Compound & Symmetry & Case & Functional & Remark & Calculated VBM–CBM gap [eV] & observed \\
\hline
SrCO3 & R32 & - & HSE06 & - & 6.38 & - \\
AlBN2 & Pc & +0.5% uniaxial strain along [001] & HSE06 & - & 3.91 & - \\
Sn5Ge2Si3 & Imm2 & under biaxial strain of -2.4% in the (100) plane & HSE06 & - & 0.00 & - \\
CaZn5S4Te2 & P3m1 & - & HSE06 & - & 1.07 & - \\
Zn2Cd3SSe4 & Imm2 & under biaxial strain of +1.5% in the (001) plane & HSE06 & - & 1.77 & - \\
c-BN & - & uniaxially strained by +1.2% along [001] & HISS & - & 6.54 & unstrained BN (cubic, F-43m): band gap = 6.0 eV \\
B7N4P3 & I-4m2 & at 3 GPa & LDA & - & 0.69 & - \\
NiAs-type TiAs & - & - & rMS-RPBEl & - & 0.00 & - \\
spinel MgV2O4 & Fd-3m & +1% biaxial strain in the (001) plane & PBEsol+SOC & not the ground state & 0.00 & - \\
Ca2BiSb2 & Immm & under biaxial strain of +2.4% in the (100) plane & rev-vdW-DF2 & - & 0.00 & - \\
NaCdIrH6 & F-43m & at 2.5 GPa & HISS+SOC & - & 5.11 & - \\
KP3 & I4/mcm & - & r²SCAN0 & - & 2.13 & - \\
MgGa2GeN4 & I-42m & on the lattice of MgAl2GeN4 & DD-PBE0 & - & 3.98 & - \\
TiZr2S3Se3 & P3m1 & - & HSEsol & - & 0.86 & - \\
Rb2HgTe & Fm-3m & - & rMS-RPBEl & - & 2.20 & - \\
NiGa2S4 & C2/m & - & PBE0 & - & 2.50 & NiGa2S4 (trigonal layered, P-3m1): optical gap = 1.5 eV (single crystal, reflectance with Kramers-Kronig analysis) \\